Computed values

When unstrained SrNb2O6 (P21/c) is measured, the volume is 13.18 Å³/atom (diffraction). We ran PET-OMat-S (machine-learned potential) on the strontium niobium oxide SrNb2O6 (P4/mmm, no. 123) ((001) plane strained biaxially by +1.5%) and found that its volume is 14.6 Å3/atom.